revPBE predicts that cuprite (Cu₂O) (shear strain of +2.25% between the [001] and [110] directions) has a lowest optical phonon frequency at Γ (imaginary shown as negative) of 45.89 cm^-1.
r²SCAN predicts that orthorhombic HfSiO₄ in Fmmm has a V/N of 23.3 A^3/atom. In experiments on HfSiO4 (I41/amd), the volume is 10.73 Å³/atom (diffraction).
GGA-PBE gives rhombohedral ordered InP₀.₅As₀.₅ in R3m a V/N of 28.0 A^3/atom.
r²SCAN predicts that tetragonal ZrVN₂ in P4/mmm has a DOS near E_F (about ±0.2 eV) of 0.438 states/eV per atom and an average v_F of 4.105 10⁵ m/s.
LDA predicts that an atomically thin sheet of SnS₂ (+1.5% equibiaxial in-plane strain) has an electron affinity (EA) of 5.48 eV.
PET-OMat-S (machine-learned potential) gives orthorhombic In₄B₄As₃Sb₅ in Pmm2 a bulk elastic modulus of 59 GPa.
LDA gives trigonal SnO₂ in P3₁21 a V/N of 14.7 A^3/atom. Measurements on SnO2 (P42/mnm) find a volume of 11.91 Å³/atom (diffraction).
LAK gives orthorhombic Pb₄SnSeTe₄ in Imm2 (remark: doubtful) a conduction-band effective mass of 0.24 m0.
r²SCAN predicts that monoclinic Hf₆CN₅ in C2/m (uniaxial strain ε = -0.8% along [100]) has a V/N of 11.6 A^3/atom.
PET-OMAD-S (machine-learned potential) predicts that trigonal ZrTaWN₃ in P3m1 (external pressure of 5 GPa) has a V/N of 10.5 A^3/atom.
optB88-vdW gives h-BN in P63/mmc (-3% uniaxial strain along [1-100]) a V/N of 8.8 A^3/atom. Experiment gives unstrained BN (P63/mmc) a volume of 9.04 Å³/atom (diffraction).
r²SCAN gives cubic Ag in Im3̄m a V/N of 17.4 A^3/atom. Experimentally, Ag (Fm-3m) has a volume of 17.06 Å³/atom (diffraction).
LDA gives trigonal InGa₂As₂Sb in P3m1 (+2% (101̄0) biaxial strain) a calculated band gap of 0.00 eV.
WC predicts that orthorhombic CoWP in Pnma (+3% (001) biaxial strain) has a DOS near E_F (about ±0.4 eV) of 0.614 states/eV per atom, a strain energy of 30.37 meV per atom and a direction-averaged in-plane stress σ_ip (positive for tension) of 12.84 GPa.
PET-OMat-S (machine-learned potential) predicts that ilmenite-type LiNbO₃ in R3̄ (under biaxial strain of +2.4% in the (0001) plane, other dimensions fixed) (remark: without LO-TO splitting) has a maximum zone-center phonon frequency (no LO-TO splitting) of 732 cm^-1. Experiment gives unstrained LiNbO3 (R-3) a highest zone-centre phonon of 738 cm⁻¹ (powder, Raman scattering).
WC predicts that orthorhombic WMn in Cmmm has a calculated band gap of 0.00 eV.
rigid-ion Morse (force field) gives monoclinic MgZn₂O₃ in P2/m a V/N of 9.2 A^3/atom.
GGA-PBEsol predicts that FeCoNi in I4mm has a cell length a of 2.455 angstrom, a c-axis length of 10.62 angstrom, a calculated density of 8.999 g/cc and a mean NN distance of 2.450 angstrom.
SevenNet-l3i5 (machine-learned potential) predicts that monoclinic MgZnAl₄O₈ in Cm (under biaxial strain of +1.5% in the (001) plane, other dimensions fixed) has a strain energy of 5.599 meV per atom and a direction-averaged in-plane stress σ_ip (positive for tension) of 5.767 GPa.
SCAN gives hexagonal Pb₂CGe in P6₃mc (uniaxial strain ε = +3.6% along [11̄00]) a DOS near E_F (about ±0.2 eV) of 0.369 states/eV per atom.
LAK predicts that tetragonal Li₂VSe₂ in P4̄m2 (ferromagnetic) (remark: doubtful: it includes the strain energy of another functional's geometry) has a formation energy per atom of -1.05 eV/atom.
GGA-PBEsol gives wurtzite GaN (+0.8% (112̄0) biaxial strain) a static k value of 10.6. As measured, unstrained GaN (hexagonal, P63mc) has a static permittivity of 9 (298 K).
optB88-vdW gives trigonal Ge₂Sc₂Te₅ in P3̄m1 (ordering with P3̄m1 symmetry, 14% of pairs unlike) a calculated band gap of 0.00 eV.
r²SCAN predicts that In2GaAlSb4 in Pmm2 (-3% uniaxial strain along [010]) has a cell length a of 4.497 angstrom, a lattice parameter b of 8.714 angstrom, a c-axis length of 6.450 angstrom, a calculated density of 5.344 g/cc, a mean NN distance of 2.701 angstrom and a minimum first-shell distance around Al of 2.672 angstrom.
LDA gives cubic CdNi₂O₄ in Fd3̄m a calculated band gap of 0.00 eV.
PET-MAD-S 1.6+D3(BJ) (machine-learned potential) gives monoclinic ordered Mg₀.₃₇₅Zn₀.₆₂₅O in Cm (-2.25% (100) biaxial strain) a strain energy of 8.043 meV per atom and a direction-averaged in-plane stress σ_ip (positive for tension) of -5.061 GPa.
r²SCAN gives trigonal GeCSi₂O₈ in P3 (external pressure of 10 GPa) a reciprocal of the direction-averaged inverse hole effective mass of 1.795 m0.
r²SCAN predicts that Pb5Ge7 in C2 has a V/N of 26.0 A^3/atom.
SevenNet-0 (machine-learned potential) predicts that Zn4Se2TeS in Fmm2 has a V/N of 24.2 A^3/atom.
PET-OMat-S (machine-learned potential) gives tetragonal ordered Mg₀.₅Zn₀.₅Se in P4/mmm an energy relative to the R3̄m ordering of -13.43 meV per atom.
WC predicts that beta-NiZn in Pm-3m has a formation energy per atom of -0.31 eV/atom.
PET-OMAD-S (machine-learned potential) gives hexagonal ordered Mg₀.₅Zn₀.₅O in P6̄m2 (under biaxial strain of -1.5% in the (101̄0) plane, other dimensions fixed) a strain energy of 4.911 meV per atom and a direction-averaged in-plane stress σ_ip (positive for tension) of -4.866 GPa.